With r2SCAN+D4, we obtain for Bi₄Se₃ in R3̄m a shear modulus of 17 GPa and a Young's modulus of 44 GPa.

With DFT (r2SCAN), we obtain for RhLa₃Se₂ in I4/mmm a bulk modulus of 65 GPa.

With DFT (r2SCAN), we obtain for the Sr₃N₂(110) surface in Ia3̄ (remark: may be polar) a surface energy of 0.7 J/m2.

Calculations on Ga₇In₈CoSb₁₆ in I4̄2m with r2SCAN+rVV10 yield a volume of 31 Å³/atom.

Calculations on substitutional Cr on the vanadium site (Cr_V) in V₂O₅ in Pnma with r2SCAN+rVV10, against HSE06's band edges yield a defect's donor level, below the conduction-band bottom of 1.92 eV, a defect's acceptor level, above the valence-band top of 3.40 eV and a defect's deepest level, from the nearer band edge of 1.64 eV.

Calculations on gamma-FeNaO₂ with hybrid DFT (HSE06) yield a calculated band gap of 4.5 eV.

Calculations on CdPdCa in Pnma with DFT (r2SCAN) yield a shear modulus of 22 GPa and a Young's modulus of 59 GPa.

Calculations on Ag₈Cu₈Hg₈Ge₇VS₃₂ in I4̄ with DFT (r2SCAN) yield a formation energy of -0.4 eV/atom.

Calculations on IrTa₈ in R3̄ with DFT (r2SCAN) yield a bulk modulus of 222 GPa.

With DFT (r2SCAN), we obtain for AlBiTeCl₄ in I4̄ a volume of 32 Å³/atom. Experimentally, it has a volume of 30.81 Å³/atom (diffraction).

With DFT (r2SCAN), we obtain for ordered Cd₀.₁₂₅Zn₀.₈₇₅S in F4̄3m a bulk modulus of 75 GPa.

With DFT (r2SCAN), we obtain for Hf5ZrN6 in P-3m1 a shear modulus of 153 GPa and a Young's modulus of 386 GPa.